Compound; Space group; System; Functional; Remark; Calculated smallest direct gap [eV]; observed
SSe3Sn2; No. 8; -; HSE06+D3; -; 1.712; -
MgSnN2; I-42d; (110) surface, 3.4 Å film; TPSS; -; 1.488; bulk MgSnN2 (alloy, Fm-3m): band gap = 2.3 eV
Sr2YSbO6; R-3; (11-20) surface, 8.8 Å film; HSE06; -; 3.973; -
CdPb4Te5(100) slab; No. 12; thickness t = 3.9 Å; HSE06; -; 0.432; -
Mg2Zn3SSe4; Cm; (010) surface, 8.1 Å film; HSEsol; -; 3.278; -
Br4K2Sn; No. 12; -; evGW0@r2SCAN; -; 4.362; -
Rb2AgTaS4; Fddd; (010) surface, 13.5 Å film; PBEsol; -; 1.977; -
SSc4Te5(010) slab; No. 12; thickness t = 7.8 Å; HSE06; -; 0.815; -
Cl2H2MgO(100) slab; No. 62; thickness t = 8.8 Å; BLYP; -; 5.174; -
Mg2SeI2; R-3m; sheet, 1 layer; rMS-RPBEl; -; 3.649; -
CsRhSe2(11-20) slab; No. 160; thickness t = 7.8 Å; SCAN; -; 0.794; -
K2NaNbO4(100) slab; No. 82; thickness t = 14.3 Å; PBEsol; -; 3.296; -
BaCaGe; Pnma; -; PBEsol; doubtful: the gap is so narrow that the bands may be crossed or inverted; 0.126; -
Li2RaS4Si(100) slab; No. 121; thickness t = 6.6 Å; HSE06; -; 3.732; -
ILaPt; No. 164; -; HSE06+D3; -; 1.540; -
AlNOZn(100) slab; No. 29; thickness t = 13.7 Å; PBEsol; -; 1.784; -
BeCdSe2(110) slab; No. 122; thickness t = 4.0 Å; HSE06; -; 3.628; -
ScBi2AlO6; P21/c; -; HSE06; -; 3.802; -
AsF6K(001) slab; No. 12; thickness t = 12.6 Å; r²SCAN; -; 6.709; -
PbSSeSn(11-20) slab; No. 160; thickness t = 6.3 Å; PBEsol; doubtful: the cells may differ in a second way, such as a distortion that only some of them made, so their differences needn't come from the stated change; 0.471; -
CdO; -; thin film exposing the (101) face, ≈10 Å thick, Cd → Mg substitution at the outermost Cd sites; LDA; -; 0.946; -
LaSeTeTl(11-20) slab; No. 160; thickness t = 6.7 Å; evGW0@PBEsol; -; 3.243; -
AgAs3Sn2(010) slab; No. 9; thickness t = 12.8 Å; HISS; -; 0.567; -
GeSn(10-10) slab; No. 186; 7.5 Å thick hydrogen-passivated film; r²SCAN; -; 1.011; -